{"formula": "Pd₄GaSn", "sg": "Pnma", "xc": "DFT (r2SCAN)", "transport spin polarisation P_t (negative for minority spin) [%]": 0.00, "smallest unscreened plasma frequency for any polarisation direction [eV]": 4.42, "maximum directional plasma frequency ω_p,max [eV]": 5.38, "resistivity scaling figure of merit ρ_0 × λ [10⁻¹⁶ Ω m²]": 14.5, "ρλ along the best axis [10⁻¹⁶ Ω m²]": 11.6, "ρ × λ (worst-case axis) [10⁻¹⁶ Ω m²]": 18.1}
{"formula": "LiInGe₂O₆", "sg": "C2/c", "xc": "DFT (r2SCAN)", "ΔE_f [eV/atom]": -1.93}
{"formula": "Ti₃B₄", "sg": "Immm", "xc": "DFT (r2SCAN)", "ρ_calc [g/cm^3]": 4.58, "formation energy with respect to competing phases [meV per atom]": -3, "cohesive energy [eV/atom]": 6.52, "N(E_F) [per eV per atom]": 0.30, "measured": "density = 4.558 g/cm³ (X-ray density)"}
{"formula": "monoclinic HfMo₂O₈", "sg": "C2/c", "xc": "hybrid DFT (HSE06)", "mean atomic volume [Å^3/atom]": 13.0}
{"formula": "BaAg2GeS4", "sg": "I222", "xc": "r2SCAN+rVV10", "shear modulus G [GPa]": 19, "elastic modulus [GPa]": 51}
{"formula": "Ba₃AlO₅", "sg": "Pnma", "xc": "DFT (r2SCAN)", "ΔE_f [eV/atom]": -2.85}
{"formula": "Hf₂InN", "sg": "P6₃/mmc", "xc": "hybrid DFT (HSE06)", "magnetization M [μB/atom]": 0.00}
{"formula": "Li₇NbO₆", "sg": "R3", "xc": "hybrid DFT (HSE06)", "remark": "without LO-TO splitting", "highest Γ-point phonon frequency [cm-1]": 753}
{"formula": "Ba4In6O13", "sg": "Iba2", "xc": "DFT (r2SCAN)", "phonon mean free path at which the normalized cumulative κ_L reaches 0.5 (BTE with r2SCAN, T = 300 K) [nm]": 19.9, "r2SCAN-BTE orientationally averaged lattice thermal conductivity at 300 K in the isotopically pure limit [W/(m K)]": 1.63, "τ_4ph⁻¹/τ_tot⁻¹ for heat-carrying modes (r2SCAN-BTE, T = 300 K) [%]": 11.7}
{"formula": "Cd₃BeS₄", "sg": "I4̄2m", "xc": "hybrid DFT (HSE06)", "mean atomic volume [Å^3/atom]": 22.1}
{"formula": "BiZn₂VO₆", "sg": "P1̄", "xc": "DFT (r2SCAN)", "K_0 [GPa]": 83}
{"formula": "perovskite MnTiO₃", "xc": "r2SCAN+U", "largest local moment [μB]": 4.18, "volume magnetization μ_0M [T]": 0.00, "energetic preference for ferromagnetism over the lowest-lying alternative ordering [meV per magnetic atom]": -19, "measured": "MnTiO3 (R-3): ordered moment = 4.55 μB (powder, for Mn, 4.2 K, neutron diffraction)"}
{"formula": "LuCu₄In", "sg": "F4̄3m", "xc": "DFT (r2SCAN)", "ΔE_f [eV/atom]": -0.31}
{"formula": "Hg2ZnTe3", "sg": "Cc", "case": "temperature: 300", "xc": "Boltzmann equation in PET-MAD, on a structure that the potential relaxed and DFT didn't", "wave-like tunneling fraction of κ_L at 300 K from the Boltzmann transport equation with a machine learning potential [%]": 8.08, "fractional four-phonon scattering rate Γ_4/Γ_tot of heat-carrying phonons at 300 K from the Boltzmann transport equation (BTE) using an ML interatomic potential [%]": 29.1, "κ-weighted median phonon MFP (MLIP, BTE, 300 K) [nm]": 86.6, "aa component of the lattice thermal conductivity tensor at 300 K (phonon Boltzmann equation, ML interatomic potential) [W/(m K)]": 1.16, "lattice thermal conductivity along the b axis at 300 K from the Boltzmann transport equation with a machine-learning potential [W/(m K)]": 0.81, "κ_L along c at 300 K (MLIP-BTE) [W/(m K)]": 1.25}
{"formula": "T2-MgAl₂C₂", "case": "temperature: 300", "xc": "hybrid DFT (HSE06)", "HSE06 κ_ph(300 K) along the crystallographic c axis from the Peierls–Boltzmann equation [W/(m K)]": 15.04}
{"formula": "chalcopyrite ZnGeP₂", "xc": "HSE06 with spin-orbit coupling, on the junction's k-mesh", "theoretical energy gap E_g of the crystal forming the junction (spin-orbit interaction included) [eV]": 1.86}
{"formula": "β-MgPd₃", "sg": "Pm3̄m", "case": "(111) surface", "xc": "DFT (r2SCAN)", "work function Φ [eV]": 4.60}
{"formula": "Sr₂Ca₂Sb₂O", "sg": "I4/mmm", "xc": "DD-r2SCANH with spin-orbit coupling", "theoretical VBM–CBM gap [eV]": 1.60}
{"formula": "Ta₃O₇F", "sg": "Cmm2", "xc": "DFT (r2SCAN)", "shear modulus G [GPa]": 113, "elastic modulus [GPa]": 292}
{"formula": "Ag₂FeI₄", "sg": "I4̄2m", "xc": "DFT (r2SCAN)", "ΔE_f [eV/atom]": -0.32}
{"formula": "SrPbO₂", "sg": "C2/c", "case": "(111̄) surface", "xc": "DFT (r2SCAN)", "ionization potential (IP) [eV]": 4.64}
{"formula": "Tl2Cu2SnS4", "sg": "Ibam", "xc": "strained cells' stresses (r2SCAN)", "longitudinal (P-wave) modulus fed into AMSET [GPa]": 55}
{"formula": "Zr₃C₂", "sg": "R3̄m", "xc": "r2SCAN+rVV10", "ρ_calc [g/cm^3]": 6.34, "formation energy with respect to competing phases [meV per atom]": 32, "cohesive energy [eV/atom]": 7.54, "N(E_F) [per eV per atom]": 0.43}
{"formula": "Ca₂Bi₂O₂Se₃", "sg": "C2/m", "xc": "BSE on r2SCAN", "O K-edge XLD [Mb]": 3.61, "energy of the first O K-edge peak below the conduction band minimum (BSE) [eV]": -0.1}
{"formula": "Sc₄GeN₃", "sg": "P6₃/mmc", "xc": "DFT (r2SCAN)", "ρ_calc [g/cm^3]": 4.59, "formation energy with respect to competing phases [meV per atom]": 31, "cohesive energy [eV/atom]": 6.11, "N(E_F) [per eV per atom]": 0.14}
{"formula": "Ag₂CdSnTe₂Se₂", "sg": "Fmm2", "xc": "r2SCAN+rVV10", "remark": "without scattering by electrons", "aa component of the lattice thermal conductivity tensor at 300 K (BTE with r2SCAN force constants) [W/(m K)]": 0.72, "lattice contribution to the thermal conductivity along b at 300 K (Boltzmann transport, r2SCAN meta-GGA) [W/(m K)]": 0.61, "phonon thermal conductivity along the c axis at 300 K from r2SCAN Boltzmann transport calculations [W/(m K)]": 0.45, "r2SCAN-BTE orientationally averaged lattice thermal conductivity at 300 K in the isotopically pure limit [W/(m K)]": 0.59, "phonon thermal conductivity κ_ph in the direction where it is highest, from the Boltzmann equation with r2SCAN at 300 K [W/(m K)]": 0.72}
{"formula": "Ru₂B₃", "sg": "P6₃/mmc", "case": "(101̄0) surface", "xc": "DFT (r2SCAN)", "surface energy γ [J/m^2]": 2.67}
{"formula": "K₅Hg₂Te₅", "sg": "C2/m", "xc": "r2SCAN+rVV10", "magnetization M [μB/atom]": 0.00}
{"formula": "ZnInAsSe", "sg": "Pmn2₁", "case": "temperature: 900, bands: hse06, carriers: electrons, doping: 19", "xc": "perturbation theory (r2SCAN)", "optical dielectric constant (AMSET input)": 9.1}
{"formula": "MgGe2O5", "sg": "Cmcm", "xc": "DFT (r2SCAN)", "K_0 [GPa]": 188}
{"formula": "wurtz-stannite Cu₂HgSiS₄", "case": "temperature: 300, mass of: Hg, mass: 112.4", "xc": "Boltzmann equation in r2SCAN, with Hg's mass set to 112.4", "off-diagonal share of the phonon thermal conductivity at 300 K from r2SCAN Boltzmann transport with one atomic species assigned a different mass [%]": 8.28, "4-phonon to total scattering rate ratio τ_4ph⁻¹/τ_tot⁻¹ for heat-carrying modes with one element's mass rescaled (phonon BTE, r2SCAN, 300 K) [%]": 22.8, "phonon MFP at 50% κ_L accumulation at 300 K from the r2SCAN BTE with the atomic mass of one element modified [nm]": 108.7, "a-axis lattice thermal conductivity κ_lat at 300 K with mass substitution on one element (r2SCAN, phonon BTE) [W/(m K)]": 2.07, "phonon thermal conductivity along the b axis at T = 300 K from r²SCAN Boltzmann transport calculations with the mass of one atomic species modified [W/(m K)]": 1.63, "κ_ph ∥ c (300 K, phonon BTE, DFT-r2SCAN, modified mass for one element) [W/(m K)]": 1.84}
{"formula": "Ca₂HfO₄", "sg": "Pbam", "case": "(110) surface", "xc": "DFT (r2SCAN)", "surface energy γ [J/m^2]": 1.29}